Simulation summary

wolframite-type NiMoO4 in P2/c, +2.4% [100] uniaxial strain by r²SCAN+rVV10 (remark: not the ground state) → largest spin moment on one atom 1.677 μB; vs measured: unstrained NiMoO4 (C2/m): ordered moment = 1.45 μB (for Ni, 1.5 K, neutron powder diffraction)
CsNdS2 in P63/mmc, -1.5% biaxial strain in the (0001) plane by PBEsol+SOC → largest spin moment on one atom 2.861 μB, largest orbital moment on one atom, in size 1.937 μB
Cu2CrScO4 in P2/m, in the unit cell of Cu2CrGaO4 by AM05 → largest spin moment on one atom 2.617 μB
PbMn2O6 in P-31m by HSE12s (remark: not the ground state) → largest spin moment on one atom 2.784 μB
Mn2Ga2S5 in P-3m1 by r²SCAN+rVV10 (remark: not the ground state) → largest spin moment on one atom 4.474 μB
LiFeF6 in R-3 by AK13 → largest spin moment on one atom 2.439 μB
MgMn5SSe5 in Cm by HSE06 (remark: not the ground state) → largest spin moment on one atom 4.663 μB
AcCuTeO6 in P312 by r²SCANh → largest spin moment on one atom 1.014 μB
ErPtBi in F-43m, +2% biaxial strain in the (001) plane, other dimensions held by r²SCAN → largest spin moment on one atom 2.827 μB, energy relative to the unstrained cell 12.29 meV/atom, mean in-plane stress, positive in tension 3.910 GPa
NaMnCl3 in R-3 by PBEsol+SOC → largest spin moment on one atom 4.451 μB, largest orbital moment on one atom, in size 0.003 μB
α-AuO2F6, at a pressure of 3 GPa by HSE06+D3(BJ) → largest spin moment on one atom 0.313 μB
CsLiMnTe2 in I-4m2 by PBEsol+SOC (remark: not the ground state) → largest spin moment on one atom 4.240 μB, largest orbital moment on one atom, in size 0.037 μB
elpasolite Cs2KCuF6 by OFR2 → largest spin moment on one atom 1.089 μB
KLu2FeO6 in R-3 by TPSSh → largest spin moment on one atom 2.535 μB
LaNiO4 in P-1 by HISS → largest spin moment on one atom 0.906 μB
CsNaMoCl6 in P312 by r²SCAN+rVV10 → largest spin moment on one atom 1.521 μB
CoCu2In2 in P3m1 by GGA-PBEsol (remark: doubtful) → largest spin moment on one atom 0.472 μB
VInSbF6 in P3 by LDA+U → largest spin moment on one atom 2.615 μB
RbCrS2 in R3m, (10-10) in-plane biaxial strain of +1% by PBEsol0 → largest spin moment on one atom 3.021 μB, energy relative to the unstrained cell 1.710 meV/atom, mean in-plane stress, positive in tension 1.296 GPa
LaCeY6Ag4 in I4/mmm by LDA → largest spin moment on one atom 0.000 μB
Ba2IrPdO6 in Fm-3m by TM (remark: not the ground state; doubtful: a missing or small moment may come from starting with too little spin, or none) → largest spin moment on one atom 0.000 μB
TbAgTe2 in P-421m by r²SCAN → largest spin moment on one atom 5.775 μB
In2MnZnF6 in Fm-3m, (110) in-plane biaxial strain of -2% by r²SCAN+rVV10 → largest spin moment on one atom 4.379 μB, energy relative to the unstrained cell 3.838 meV/atom, mean in-plane stress, positive in tension -2.236 GPa
wolframite-type NiWO4, (001) in-plane biaxial strain of -1% by GGA-PBEsol (remark: not the ground state) → largest spin moment on one atom 1.518 μB, energy relative to the unstrained cell 1.960 meV/atom, mean in-plane stress, positive in tension -3.043 GPa; vs measured: unstrained NiWO4 (P2/c): ordered moment = 2.25 μB (single crystal, for Ni, single-crystal neutron diffraction)
CrN in I4/mmm by SCAN+rVV10 → largest spin moment on one atom 2.616 μB; vs measured: CrN (NaCl type): ordered moment = 2.4 μB (for Cr, low temperature, neutron diffraction)
MgCr2SnO6 in R3, in the unit cell of MnCr2SnO6 by TASK → largest spin moment on one atom 3.112 μB
LaCoAs in I41md, in the unit cell of LaRhAs by HISS → largest spin moment on one atom 1.746 μB
NiCrF6 in R-3, in the unit cell of NiMoF6 by GGA-PBEsol → largest spin moment on one atom 1.758 μB
EuPo in Fm-3m by HSE06 → largest spin moment on one atom 6.997 μB
FeC2N2S2 in P-1 by HSE06 → largest spin moment on one atom 3.414 μB; vs measured: FeC2N2S2 (C2/m): ordered moment = 4.95 μB (for Fe, 10 K, neutron powder diffraction)
K2FeGeTe4 in I-42m by M06-SX → largest spin moment on one atom 3.636 μB
In2CuO4 in P4/ncc by r²SCAN+D3(BJ)-ATM (remark: not the ground state) → largest spin moment on one atom 0.619 μB